Calculated properties

Crystal & Symmetry & Method & Remark & Calculated band gap [eV] & measured \\
\hline
InAl3Sb4 & I-42m & DD-r2SCANH with spin-orbit coupling & - & 1.5 & - \\
orthorhombic lanthanum tritelluride & Cmcm, orthorhombic & r2SCAN+rVV10 & - & 0.0 & band gap 0 eV (a metal, no gap) \\
monoclinic CsBa3I6 & P2_1/m, monoclinic & DFT-HSE06 & - & 0.6 & - \\
SmZrO2N & Pmn21 & DD-RSH-CAM & 4f levels left out & 4.3 & - \\
cubic Pb2La2O7 & Fd-3m, cubic & DFT-HSE06 & - & 2.1 & - \\
orthorhombic NaBC & Cmce, orthorhombic & DFT-HSE06 & - & 1.2 & - \\
Li4CaMg2Ge2N6 & P-1 & DFT-HSE06 & - & 3.5 & - \\
CsLu2CuTeSe3 & Cmcm & DFT-HSE06 & - & 1.3 & - \\
triclinic Tl2Mg12Zn12Te13Se13 & P1, triclinic & HSEsol & - & 1.5 & - \\
G-lanthanum pyrosilicate & P2_1/c, monoclinic & DFT-HSE06 & - & 6.9 & - \\
trigonal Sc6Ti3C8 & P-31m, trigonal & DFT-r2SCAN & - & 0.0 & - \\
monoclinic Mg8Hg6AlRuTe16 & Cm, monoclinic & r2SCAN+rVV10 & - & 0.1 & - \\